First-principles data

In experiments on ZrC (Fm-3m), the shear modulus is 170 GPa (cubic, polycrystal, 293 K), the Young's modulus is 400 GPa (ceramic, typical value), the C11 is 472 GPa (cubic, single crystal, 298 K) and the C12 is 98.7 GPa (rock salt, single crystal). At the DFT-LDA level, rock-salt zirconium monocarbide (No. 225) shows a near-Fermi-level density of states (DOS, window half-width ≈ 0.2 eV) of 0.151 states/eV per atom, a Fermi velocity averaged over the Fermi surface of 5.625 10⁵ m/s, a G$_H$ of 179.7 GPa, a VRH Young's modulus of 434.6 GPa, an elastic tensor component C$_{11}$ of 528.9 GPa and an elastic tensor component C$_{12}$ of 109.2 GPa.

According to DFT (PBE), Sn3SSeTe (No. 8) (at the lattice parameters of Ge3SSeTe) has a near-Fermi-level density of states (DOS, window half-width ≈ 0.2 eV) of 0.188 states/eV per atom.

According to DFT (PBE), WRuIr$_2$ (No. 25) ([001] axis strained uniaxially by -1%) has a near-Fermi-level density of states (DOS, window half-width ≈ 0.2 eV) of 0.623 states/eV per atom, a Fermi velocity averaged over the Fermi surface of 4.809 10⁵ m/s, an energy difference ΔE with respect to the unstrained lattice of 2.382 meV/atom and a tension-positive uniaxial stress of -5.271 GPa.

At the PBE+D3(BJ) level, MoReS$_2$Se$_2$ (No. 8) shows a near-Fermi-level density of states (DOS, window half-width ≈ 0.2 eV) of 0.420 states/eV per atom.

At the DFT (PBEsol) level, RuTiAl2 (Fm-3m) shows a near-Fermi-level density of states (DOS, window half-width ≈ 0.2 eV) of 0.981 states/eV per atom, a Fermi velocity averaged over the Fermi surface of 2.544 10⁵ m/s, a spin polarisation in the vicinity of the Fermi level of 55.35 %, a largest local magnetic moment (spin contribution) of 0.350 μB, an unscreened plasma energy averaged over polarisation directions of 4.267 eV and a (ρλ)_avg over directions of 9.766 10⁻¹⁶ Ω m².

At the rSCAN level, Ta$_2$NbSi$_6$ (No. 21) (biaxial ε$_∥$ = -2%, (001) plane) shows a near-Fermi-level density of states (DOS, window half-width ≈ 0.2 eV) of 0.340 states/eV per atom.

At the DFT (PBE) level, rhombohedral Sb (R-3m) (+1.5% uniaxial strain along [0001], other dimensions held) (remark: doubtful: the k-mesh, or the interpolation on it, may be too coarse) shows a near-Fermi-level density of states (DOS, window half-width ≈ 0.2 eV) of 0.068 states/eV per atom.

At the DFT (PBEsol) level, BaCaMn2Bi4 (P4mm) (+2% biaxial strain in the (100) plane) (remark: not the ground state; doubtful) shows a near-Fermi-level density of states (DOS, window half-width ≈ 0.2 eV) of 0.699 states/eV per atom.

At the DFT (r2SCAN) level, PdMoTe4 (P-3m1) (at 1 GPa) shows a near-Fermi-level density of states (DOS, window half-width ≈ 0.2 eV) of 0.552 states/eV per atom.

At the DFT-LDA level, InCu$_3$O$_2$ (No. 166) shows a near-Fermi-level density of states (DOS, window half-width ≈ 0.2 eV) of 0.087 states/eV per atom.

At the DFT (PBEsol) level, Sr$_2$TiFeO$_6$ (No. 225) shows a near-Fermi-level density of states (DOS, window half-width ≈ 0.2 eV) of 0.312 states/eV per atom, a spin polarisation in the vicinity of the Fermi level of -99.63 % and a largest local magnetic moment (spin contribution) of 1.528 μB.

At the DFT-LDA level, CuSnO$_2$ (No. 99) (remark: doubtful: it relaxed to a cell whose proportions differ from the given one's by over 8%) shows a near-Fermi-level density of states (DOS, window half-width ≈ 0.2 eV) of 0.468 states/eV per atom and a Fermi velocity averaged over the Fermi surface of 3.312 10⁵ m/s.

According to WC, Mn$_4$HgPb (No. 187) (biaxial ε$_∥$ = +2.4%, (10-10) plane) has a near-Fermi-level density of states (DOS, window half-width ≈ 0.2 eV) of 0.917 states/eV per atom, a spin polarisation in the vicinity of the Fermi level of 14.81 % and a largest local magnetic moment (spin contribution) of 3.475 μB.

According to DFT (PBEsol), TiTaSeTe$_3$ (No. 156) (using the WTaSeTe$_3$ cell parameters) has a near-Fermi-level density of states (DOS, window half-width ≈ 0.2 eV) of 0.938 states/eV per atom.

According to RPBE, CrFeB2 (Pmc21) has a near-Fermi-level density of states (DOS, window half-width ≈ 0.2 eV) of 0.756 states/eV per atom, a spin polarisation in the vicinity of the Fermi level of 1.28 % and a largest local magnetic moment (spin contribution) of 1.657 μB.

According to DFT (PBEsol), Ti2Nb3N5 (C2/m) (-1% uniaxial strain along [100]) has a near-Fermi-level density of states (DOS, window half-width ≈ 0.2 eV) of 0.429 states/eV per atom, an energy difference ΔE with respect to the unstrained lattice of 1.023 meV/atom and a tension-positive uniaxial stress of -3.096 GPa.

According to DFT-LDA, Cd$_2$AsF (No. 166) (under an applied pressure of 10 GPa) has a near-Fermi-level density of states (DOS, window half-width ≈ 0.2 eV) of 0.069 states/eV per atom.

In experiments on Al (Fm-3m), the shear modulus is 25 GPa (fcc, 298 K), the Young's modulus is 69 GPa (bulk), the Poisson's ratio is 0.334, the longitudinal speed of sound is 6260 m/s, or 6.26 km/s (from measured elastic properties) and the transverse speed of sound is 3.13 km/s. According to PBE+D3(BJ), aluminum (No. 225) has a near-Fermi-level density of states (DOS, window half-width ≈ 0.2 eV) of 0.392 states/eV per atom, a G$_H$ of 35.48 GPa, a VRH Young's modulus of 93.76 GPa, a Poisson's ratio from the Hill-averaged bulk and shear moduli of 0.321, a longitudinal acoustic velocity (polycrystalline average) of 6.890 km s⁻¹ and a transverse sound velocity v$_t$ of the polycrystalline aggregate of 3.534 km s⁻¹.

Experimentally, La2NiO4 (P42/ncm) has an ordered moment of 1.7 μB (for Ni, roughly). At the DFT (PBEsol) level, La$_2$NiO$_4$ (No. 139) shows a near-Fermi-level density of states (DOS, window half-width ≈ 0.2 eV) of 0.468 states/eV per atom, a spin polarisation in the vicinity of the Fermi level of -68.61 % and a largest local magnetic moment (spin contribution) of 0.592 μB.

At the optB88-vdW level, hcp iron (biaxial ε$_∥$ = +1%, (0001) plane) shows a near-Fermi-level density of states (DOS, window half-width ≈ 0.2 eV) of 1.258 states/eV per atom, a Fermi velocity averaged over the Fermi surface of 3.614 10⁵ m/s, an energy difference ΔE with respect to the unstrained lattice of 4.636 meV/atom and a direction-averaged in-plane stress σ$_{ip}$ (positive for tension) of 7.192 GPa.

At the DFT-LDA level, CuAl$_3$ (No. 123) shows a near-Fermi-level density of states (DOS, window half-width ≈ 0.2 eV) of 0.294 states/eV per atom and a Fermi velocity averaged over the Fermi surface of 11.14 10⁵ m/s.

According to DFT (r2SCAN), ordered NiZnSb$_{0.5}$As$_{0.5}$ (No. 99) ([001] axis strained uniaxially by -1%) has a near-Fermi-level density of states (DOS, window half-width ≈ 0.2 eV) of 0.385 states/eV per atom.

According to r2SCAN+rVV10, PtAgRh$_3$ (No. 160) has a near-Fermi-level density of states (DOS, window half-width ≈ 0.2 eV) of 1.433 states/eV per atom.

At the DFT-LDA level, AgAl$_3$ (No. 12) (biaxial ε$_∥$ = -1.6%, (001) plane) (remark: doubtful: the k-mesh, or the interpolation on it, may be too coarse) shows a near-Fermi-level density of states (DOS, window half-width ≈ 0.2 eV) of 0.318 states/eV per atom.